Within optB88-vdW//rev-vdW-DF2, the (11-21) face of Ni2Al3 intermetallic (space group P-3m1) (outer planes as cut: Al/Ni/Al/Al at depths of 0.0/0.3/0.7/1.2 Å, axes: 4.0 × 4.0 × 4.9 Å) (remark: not checked against measurements) is found to have a work function φ of 4.53 eV. the (501) molybdenum surface (space group Im-3m) (non-reconstructed, misoriented from the (100) plane) was studied in r2SCAN+rVV10 on rescaled PBEsol geometries (remark: not checked against measurements), where its work function φ equals 3.91 eV. As measured, Mo (Im-3m) has a work function of 4.53 eV. Within RPBE, a pseudomorphic monolayer of Nb on W(110) (remark: the added element's arrangement is assumed) is found to have a work function φ of 4.36 eV. Within DFT (PBEsol), Au(111) under 3% of biaxial compression is found to have a work function φ of 5.27 eV. the (401) nickel monoaluminide surface (space group Pm-3m) (unreconstructed stepped surface with Al-terminated (100) terraces, edge termination ranked second in stability by PBEsol at midpoint chemical potentials, minimum coordination number 6 (on Al), Al-enriched by 0.5 atoms per period vs. bulk and terraces) was studied in RPBE on rescaled PBEsol geometries (remark: not checked against measurements), where its work function φ equals 4.03 eV. Experimentally, NiAl (CsCl structure (B2), Pm-3m) has a work function of 4.81 eV ((110) face, photoemission low-energy cutoff). Within optB88-vdW//rev-vdW-DF2, the (10-11) tantalum disilicide surface (space group P6_422) (outer planes as cut: TaSi/Ta/TaSi/Si at depths of 0.0/0.6/1.2/1.7 Å) (remark: not checked against measurements) is found to have a work function φ of 4.32 eV. In the lab, TaSi2 (P6222) shows a work function of 4.71 eV (298 K). Within r2SCAN+rVV10 on rescaled PBEsol geometries, the (553) cobalt disilicide surface (CaF2 type, unreconstructed, vicinal of (111), intact Si-Co-Si terrace layer, 3rd lowest-energy edge (PBEsol, midpoint μ), min. CN = 4 at Co, ΔN_Si = −1 per period vs. bulk + terraces) (remark: not checked against measurements; run without spin, though a magnetic state lies lower) is found to have a work function φ of 4.89 eV. Within r2SCAN+rVV10//rev-vdW-DF2, the (101) surface of Ni2Si (space group Pnma) (outer planes as cut: Ni/Si/Si/Ni at depths of 0.0/0.3/1.1/1.3 Å, axes: 5.0 × 3.7 × 7.0 Å) (remark: not checked against measurements) is found to have a work function φ of 4.53 eV. Measurements on Ni2Si (Pnma) find a work function of 4.94 eV. Within r2SCAN+rVV10 on rescaled PBEsol geometries, the (223) surface of NiSi2 (fluorite structure, unreconstructed, terrace ending in a whole Si-Ni-Si layer, vicinal to (111), lowest-energy edge termination in PBEsol at midway chemical potentials, whose least coordinated atom is Si with 5 neighbours, stoichiometric) (remark: not checked against measurements) is found to have a work function φ of 4.88 eV. Within optB88-vdW//rev-vdW-DF2, the (210) trimolybdenum silicide surface (space group Pm-3n) (outer planes as cut: Mo4Si/Mo/Si/Mo at depths of 0.0/0.5/1.1/1.6 Å) (remark: not checked against measurements) is found to have a work function φ of 4.68 eV. the (101) moly disilicide surface (space group I4/mmm) (outer planes as cut: Si/Si/Mo/Si at depths of 0.0/1.0/2.0/3.0 Å, axes: 3.2 × 3.2 × 7.9 Å) was studied in rev-vdW-DF2 (remark: not checked against measurements), where its work function φ equals 5.75 eV. As measured, MoSi2 (I4/mmm) has a work function of 4.73 eV. Within PBEsol on r2SCAN+rVV10 geometries, bare Ru(10-10) is found to have a work function φ of 4.86 eV. Within RPBE, nitrogen adsorbed on Cu(100) at a coverage of 0.25 monolayer (remark: the added element's arrangement is assumed) is found to have a work function φ of 4.76 eV. the (201) cobalt monosilicide surface (space group P2_13) (outer planes as cut: Si/Si/Si/Co at depths of 0.0/0.4/0.6/0.8 Å) was studied in rev-vdW-DF2 (remark: not checked against measurements), where its work function φ equals 4.88 eV. Measurements on CoSi (P213) find a work function of 4.87 eV (polycrystal). Within optB88-vdW//rev-vdW-DF2, the (111) face of rhodium silicide Rh2Si (space group Pnma) (outer planes as cut: Rh/Rh/Si/Si at depths of 0.0/0.2/0.3/0.5 Å, axes: 5.5 × 3.9 × 7.4 Å) (remark: not checked against measurements) is found to have a work function φ of 5.01 eV. Within r2SCAN meta-GGA, the (211) surface of RuAl (space group Pm-3m) (15.8 Å slab, relaxed in the 1×1 cell, cut between atomic planes 1.22 Å apart, with Ru and Al outermost on both sides) (remark: r2SCAN probably overstates the clean faces' magnetism) is found to have a work function φ of 4.59 eV. the (100) iridium monosilicide surface (space group Pnma) (outer planes as cut: Si/Si/Ir2/Si at depths of 0.0/0.7/1.8/2.8 Å, axes: 5.6 × 3.3 × 6.3 Å) was studied in r2SCAN+rVV10//rev-vdW-DF2 (remark: not checked against measurements), where its work function φ equals 4.77 eV. When IrSi (Pnma) is measured, the work function is 5.08 eV (photoemission in UHV). Within r2SCAN+rVV10//rev-vdW-DF2, the (201) rhodium monosilicide surface (space group Pnma) (outer planes as cut: Rh/Si/Si/Rh at depths of 0.0/0.3/0.7/1.1 Å, axes: 5.6 × 3.1 × 6.4 Å) (remark: not checked against measurements) is found to have a work function φ of 4.69 eV. Within rev-vdW-DF2, the (110) face of PdAl intermetallic (space group P2_13) (outer planes as cut: AlPd/Pd/Pd/AlPd at depths of 0.0/0.7/1.0/1.7 Å) (remark: not checked against measurements) is found to have a work function φ of 4.69 eV. the (102) titanium trialuminide surface (space group I4/mmm) (axes: 3.8 × 3.8 × 8.6 Å) was studied in optB88-vdW//rev-vdW-DF2 (remark: not checked against measurements), where its work function φ equals 4.17 eV. The (111) face of CuAl intermetallic (space group C2/m) (outer planes as cut: Cu/AlCu/Cu/Al2 at depths of 0.0/0.3/0.7/1.4 Å, axes: 12.1 × 4.1 × 6.9 Å) was studied in optB88-vdW//rev-vdW-DF2 (remark: not checked against measurements), where its work function φ equals 4.65 eV. Within RPBE//rev-vdW-DF2, the (021) surface of ScSi (space group Cmcm) (outer planes as cut: Si/Si/Sc/Sc at depths of 0.0/0.5/1.6/1.8 Å, axes: 4.0 × 9.9 × 3.7 Å) (remark: not checked against measurements) is found to have a work function φ of 4.83 eV. The (1 1 -1) face of tungsten silicide (C11b structure, unreconstructed, vicinal to (110), third lowest-energy edge termination in PBEsol at midway chemical potentials, whose least coordinated atom is W with 5 neighbours, with 1 fewer Si atom per period than the crystal and its terraces would have) was studied in DFT (PBEsol) (remark: not checked against measurements), where its work function φ equals 3.98 eV. Within RPBE//rev-vdW-DF2, the (10-11) surface of WAl5 (space group P6322) (outer planes as cut: Al/Al/Al/Al at depths of 0.0/0.3/0.6/0.9 Å, number 2 by rising energy of 2 such terminations, which differ deeper down) (remark: not checked against measurements) is found to have a work function φ of 4.51 eV.